Calculated properties

r2SCAN+rVV10 gives ThCl2F2 [C2/m] a shear modulus of elasticity of 15 GPa and a Young's modulus E of 40 GPa.

DFT-r2SCAN predicts that Zr3Bi2Te [P63/mmc] (no spin) has a shear modulus of elasticity of 37 GPa and a Young's modulus E of 97 GPa.

r2SCAN+rVV10 gives PbMgGe2O6 [C2/m] a shear modulus of elasticity of 61 GPa and a Young's modulus E of 155 GPa.

DFT-r2SCAN predicts that Sc3Be4Ge2 [P-3m1] has a shear modulus of elasticity of 79 GPa and a Young's modulus E of 186 GPa.

DFT-r2SCAN gives LaMg2Ni [Cmcm] a shear modulus of elasticity of 18 GPa and a Young's modulus E of 48 GPa.

DFT-r2SCAN predicts that LuPO4 [P4/nbm] has a shear modulus of elasticity of 94 GPa and a Young's modulus E of 240 GPa. In the lab, LuPO4 (I41/amd) shows a shear modulus of 73.3 GPa (Hill average of elastic constants measured by Brillouin scattering) and a Young's modulus of 192.1 GPa (Hill average of elastic constants measured by Brillouin scattering).

DFT-r2SCAN gives Ta2Ni3Si Laves phase a shear modulus of elasticity of 129.8 GPa and a Young's modulus E of 330 GPa.

DFT-r2SCAN gives Eu3S2F4 [I4/mmm] a shear modulus of elasticity of 40 GPa and a Young's modulus E of 105 GPa.